Calculated properties

With PBEsol, we obtain for ordered Zn0.75Hg0.25S0.25Te0.75 (space group Pmm2) a shear modulus (Hill average) of 22.16 GPa and a Young's modulus (Hill average) of 58.28 GPa. With MEAM (force field), we obtain for MnCo7 (space group P4/mmm) a shear modulus (Hill average) of 60.16 GPa, a Young's modulus (Hill average) of 163.5 GPa, an elastic constant C11 of 216.6 GPa, an elastic constant C12 of 181.0 GPa, an elastic constant C13 of 181.3 GPa and an elastic constant C33 of 216.8 GPa. Calculations on YScAlN3 (space group P3m1) (lattice parameters set to YScGaN3 values) with PBEsol yield a shear modulus (Hill average) of 104.6 GPa, a Young's modulus (Hill average) of 262.6 GPa, an elastic constant C11 of 330.6 GPa, an elastic constant C12 of 113.5 GPa and an elastic constant C13 of 82.45 GPa. With SevenNet-0 (machine-learned potential), we obtain for Fe2Co2PtNi3 (space group Pmm2) a shear modulus (Hill average) of 48.96 GPa, a Young's modulus (Hill average) of 134.8 GPa, a Poisson's ratio (Hill average) of 0.376, a longitudinal speed of sound in a polycrystal of 4.807 km/s, a transverse speed of sound in a polycrystal of 2.140 km/s and an elastic Debye temperature of 317.0 K. Calculations on ordered In0.125Ga0.875Se0.875S0.125 (space group P3m1) with SevenNet-0+D3(BJ) (machine-learned potential) yield a shear modulus (Hill average) of 16.19 GPa, a Young's modulus (Hill average) of 41.59 GPa, an elastic constant C11 of 80.87 GPa, an elastic constant C12 of 28.61 GPa, an elastic constant C13 of 10.74 GPa and an elastic constant C33 of 45.40 GPa. With MACE-MPA-0 (machine-learned potential), we obtain for CaCdAlSi2 (space group P3m1) a shear modulus (Hill average) of 26.15 GPa, a Young's modulus (Hill average) of 66.54 GPa, an elastic constant C11 of 85.56 GPa, an elastic constant C12 of 30.76 GPa, an elastic constant C13 of 29.13 GPa and an elastic constant C33 of 88.73 GPa. Calculations on ordered Ge1.5Si1.5N4 (space group R3) with PET-OMAD-S (machine-learned potential) yield a shear modulus (Hill average) of 116.0 GPa, a Young's modulus (Hill average) of 296.7 GPa, an elastic constant C11 of 411.6 GPa, an elastic constant C12 of 143.1 GPa, an elastic constant C13 of 112.9 GPa and an elastic constant C33 of 448.0 GPa. Measurements on KMnBi (P4/nmm) find an ordered moment of 4.5 μB (for Mn, give or take 0.1, at 8.5 K, by neutron diffraction, on a powder). With r2SCAN+rVV10, we obtain for KMnBi (space group P4/nmm) a shear modulus (Hill average) of 14.77 GPa, a Young's modulus (Hill average) of 37.25 GPa, a largest spin moment on one atom of 4.262 μB, a Poisson's ratio (Hill average) of 0.261 and a longitudinal speed of sound in a polycrystal of 2.886 km/s.